First-principles data

Calculations on Ca2Al2Se5 in P-3m1 with optPBE-vdW yield a heat of formation of -1.4 eV atom⁻¹.
Calculations on rhombohedral VS2 (vanadium disulfide) in R-3m ((0001)-plane biaxial strain: +1.6%, cell clamped out of plane) with r²SCAN+D3(BJ) yield a mean distance to the closest neighbouring atom of 2.349 angstrom, a distance from vanadium to the closest atom in its first coordination shell of 2.349 angstrom and a d_max from V to its first coordination shell of 2.349 angstrom.
With PBEsol, we obtain for tetragonal In6PAs3Sb2 in P-4m2 a c44 of 31.49 GPa, a Poisson's ratio from the Hill-averaged bulk and shear moduli of 0.299, a calculated Vickers hardness (empirical relation) of 3.657 GPa, an aggregate compressional wave velocity VP of 3.907 km/s, a transverse acoustic velocity vT in polycrystalline form of 2.093 km/s and a ΘD (elastic) of 224.6 K.
With r2SCAN, we obtain for orthorhombic ZnPd2Ta in Fmmm a volume per atom of 15 Å³/atom.
Calculations on orthorhombic MoZrHf2C4 in Pmmm with r2SCAN (remark: doubtful: the average over energy may be far from the value at the Fermi level itself, and can even change the other way) yield an electronic density of states near the Fermi level (within about 0.2 eV) of 0.352 states/eV per atom.
Calculations on monoclinic BiMg2Ag3O6 in C2/m with MACE-MPA-0 (machine-learned potential) yield a heat of formation of -1.4 eV atom⁻¹.
Calculations on tetragonal NiCo2RuSi8 in P4/mmm (biaxially strained by +1% in the (001) plane) with r2SCAN yield a volume per atom of 13 Å³/atom.
With HLE17, we obtain for rhombohedral Pb2Ge2STe3 in R3m (biaxially strained by +1.2% in the (0001) plane) a computed Eg^dir of 1.371 eV.
Calculations on orthorhombic NiSc2Mg2 in Fmmm with HISS yield a volume per atom of 20 Å³/atom.
With r²SCAN50, we obtain for monoclinic In4SeS3 in Cm (biaxially strained by -1% in the (100) plane) a computed Eg^dir of 3.918 eV.
With HSE06, we obtain for rhombohedral MnV3Hf2 in R-3m an electronic density of states near the Fermi level (within about 0.2 eV) of 0.790 states/eV per atom.
Experiment gives NiSi (Pnma) a = 5.182, b = 3.334, c = 5.619 Å (powder X-ray diffraction, on the paper's own axes). Experiment gives unstrained NiSi (Pnma) a density of 5.99 g/cm³. With r2SCAN, we obtain for MnP-type nickel monosilicide (-1% strain applied along the [001] axis) a lattice parameter a of 5.119 angstrom, a lattice parameter b of 3.366 angstrom, a c of 5.503 angstrom, a crystal density of 6.080 g cm⁻³, a mean distance to the closest neighbouring atom of 2.262 angstrom and a distance from nickel to the closest atom in its first coordination shell of 2.262 angstrom.
With LDA, we obtain for AuCd-type IrMo a lowest optical phonon frequency at Γ (imaginary shown as negative) of 112.7 cm⁻¹.
With PBEsol, we obtain for tetragonal Zn3Mg2O5 in I-4m2 (biaxially strained by -3% in the (001) plane) a volume per atom of 12 Å³/atom.
Calculations on monoclinic CdSr2B2O6 in C2/m with PBEsol (remark: doubtful) yield a harmonic average of the effective mass of holes over crystal directions of 1.529 m_e.
Calculations on RbB3S5 in P1 with PBEsol yield a ΘD (elastic) of 253.8 K.
Calculations on tetragonal Ga4PAs2Sb in P-4m2 with PBEsol yield a c13 of 48.09 GPa, a c33 of 105.3 GPa, a c44 of 50.52 GPa, a Poisson's ratio from the Hill-averaged bulk and shear moduli of 0.248, a calculated Vickers hardness (empirical relation) of 6.178 GPa and an aggregate compressional wave velocity VP of 4.858 km/s.
Calculations on rhombohedral Mg5STe4 in R3m with GW (G0W0 from r²SCAN) yield a computed VBM–CBM gap of 3.4 eV.
With PBEsol, we obtain for monoclinic PdKCsO2 in C2/m a lowest optical phonon frequency at Γ (imaginary shown as negative) of 51.86 cm⁻¹, a direction-averaged optical dielectric constant of 4.942 and a polarization-averaged long-wavelength refractive index of 2.223.
Calculations on monoclinic AlNaSe2 in C2/c with HSE06 yield a lowest optical phonon frequency at Γ (imaginary shown as negative) of 58.31 cm⁻¹.
With SevenNet-0 (machine-learned potential), we obtain for LiLuS2 in P-3m1 a lowest optical phonon frequency at Γ (imaginary shown as negative) of -49.64 cm⁻¹.
With vdW-DF2, we obtain for rhombohedral CaGeF6 in R-3m (remark: without LO-TO splitting) a highest optical phonon frequency at Γ of 588 cm⁻¹.
Calculations on SnGe in R-3m (-1% biaxial strain in the (0001) plane) with r2SCAN yield a volume per atom of 29 Å³/atom.
With r2SCAN, we obtain for tetragonal Al3Ni2Ti in P4/mmm a product of resistivity and electron mean free path along the c direction of 16.43 10⁻¹⁶ Ω m².